Simulation summary

Fe3Si (Fm-3m)
functional: r2SCAN0
spin magnetic moment μ$_{S}$ on the iron atom: 3.09 μB
measured: ordered moment 2.15 μB (Cu2MnAl type, for Fe, Fe II site)

CsO$_{3}$V (#57)
functional: BLYP
remark: it relaxed far from the starting structure
calculated smallest direct band-gap energy E$_{g}$,dir: 2.79 eV

KAg2SbS4 (I-42m)
functional: r2SCAN0
calculated smallest direct band-gap energy E$_{g}$,dir: 3.41 eV

zinc-blende SeZn
functional: RPBE
remark: of the electrons alone, at long wavelengths
index of refraction: 2.68
n$_{max}$ − n$_{min}$: 0.000
measured: refractive index 2.4 (infrared)

C54 Si$_{2}$Ti
functional: LDA
E$_{form}$: -0.66 eV atom⁻¹
measured: formation enthalpy -42.9 kcal/mol (orthorhombic)

cubic CaF$_{2}$
functional: r2SCAN0
electronic dielectric constant: 2.07
measured: electronic permittivity 2.04

fcc Ca
functional: HSE06
mean atomic volume: 43.8 A^3/atom
measured: volume 43.63 Å³/atom (299 K, diffraction)

CeN (#225)
functional: AM05
spin magnetic moment μ$_{S}$ on the cerium atom: 0.00 μB

CdCs$_{2}$Ge$_{3}$Se$_{8}$ (#19)
functional: r2SCAN+D3
E$_{form}$: -0.75 eV atom⁻¹

Al (#225)
functional: r2SCAN0
shear modulus (isotropic average): 47.3 GPa
Young's modulus of a randomly oriented polycrystal: 122 GPa
Poisson's ratio (polycrystalline average): 0.287
C11: 162 GPa
C12: 61.9 GPa
C13: 61.9 GPa
measured: shear modulus 26.2 GPa (fcc), Young's modulus 70 GPa (bulk), Poisson's ratio 0.346 (300 K), C11 108 GPa (fcc, single crystal, 298 K), C12 60.7 GPa (fcc, single crystal)

hexagonal Mn$_{5}$Si$_{3}$
functional: BEEF-vdW
spin magnetic moment μ$_{S}$ on the manganese atom: 2.86 μB
measured: ordered moment 2.3 μB (for Mn, the largest of the sites' moments)

perovskite F$_{3}$KNi
functional: revTPSS
remark: in its own antiferromagnetic order
net magnetic moment μ: 0.00 μB per atom

phenakite-type BeF$_{4}$Li$_{2}$
functional: BEEF-vdW
E$_{form}$: -3.25 eV atom⁻¹
measured: formation enthalpy -2272.7 kJ/mol (hexagonal, 298 K)

2H-SnS2 (P-3m1)
functional: HSE06+D3
C33: 39.9 GPa
C44: 14.2 GPa
C66: 53.5 GPa
measured: C33 39 GPa (2H (also labelled 1T), trigonal berndtite, single crystal, 295 K, rho*v_L^2 from time-domain Brillouin scattering velocity)

vysotskite (PdS) (#84)
functional: revPBE+D3
a-axis lattice constant: 6.392 Å
unit-cell parameter c: 6.576 Å
measured: a = 6.429, c = 6.611 Å (diffraction)

alpha-Bi$_{2}$O$_{3}$ (#14)
functional: MS2
E$_{form}$: -1.20 eV atom⁻¹
measured: formation enthalpy -137.1 kcal/mol (291 K)

AsKO$_{5}$Ti (#33)
functional: HSEsol
calculated electronic band gap: 4.98 eV
measured: optical gap 3.22 eV (along b, polarized transmission)

BNaO$_{2}$ (#167)
functional: revPBE+D3
E$_{form}$: -2.24 eV atom⁻¹
measured: formation enthalpy -977 kJ/mol (298 K)

TbFeO3 (Pnma)
functional: r²SCAN
remark: 4f levels left out
calculated smallest direct band-gap energy E$_{g}$,dir: 1.65 eV

Ga2SnGeS6 (Fdd2)
functional: LDA
mean atomic volume: 22.3 A^3/atom
measured: volume 23.79 Å³/atom (298 K, diffraction)

AgHf (#129)
functional: optB88-vdW
a-axis lattice constant: 3.429 Å
unit-cell parameter c: 6.616 Å

CrS (#15)
functional: MS2
remark: in its own antiferromagnetic order
net magnetic moment μ: 0.00 μB per atom

vacancy-ordered double perovskite Br$_{6}$Cs$_{2}$Te
functional: LAK
mean atomic volume: 37.2 A^3/atom
measured: volume 35.85 Å³/atom (diffraction)

CuN3 (I41/a)
functional: r²SCAN
E$_{form}$: 0.60 eV atom⁻¹
measured: formation enthalpy 66.7 kcal/mol (298 K, azide)

C15 Ni$_{2}$Sc
functional: r²SCAN
mean atomic volume: 13.4 A^3/atom
measured: volume 13.72 Å³/atom (diffraction)

STh (#225)
functional: r²SCAN
mean atomic volume: 23.4 A^3/atom
measured: volume 22.93 Å³/atom (diffraction)

Hg$_{2}$O$_{4}$S (#13)
functional: BEEF-vdW
mean atomic volume: 19.1 A^3/atom
measured: volume 16.59 Å³/atom (295 K, diffraction)

BaNaO$_{9}$P$_{3}$ (#19)
functional: HSE06
mean atomic volume: 14.4 A^3/atom
measured: volume 14.02 Å³/atom (diffraction)

Cr (Im-3m)
functional: r2SCAN+rVV10
mean atomic volume: 12.8 A^3/atom
measured: volume 11.99 Å³/atom (diffraction)

CsCl-type CdTm (#221)
functional: r2SCANh
a-axis lattice constant: 3.668 Å
measured: a = 3.66 Å

Aurivillius-phase Bi$_{2}$Nb$_{2}$O$_{9}$Sr (#36)
functional: revPBE
a-axis lattice constant: 25.594 Å
b-axis lattice constant: 5.690 Å
unit-cell parameter c: 5.764 Å
measured: a = 25, b = 5.506, c = 5.506 Å (diffraction, on the paper's own axes)

alpha-Hg$_{3}$K$_{2}$S$_{8}$Sn$_{2}$, structure relaxed with r2SCAN+rVV10
functional: r2SCAN+rVV10 with independent particles and HSE06's gap, where absorption reaches 1 per μm
remark: by direct transitions alone, 0.91 eV above the indirect gap
calculated opt. band gap: 3.05 eV
measured: band gap 2.4 eV (α, orthorhombic)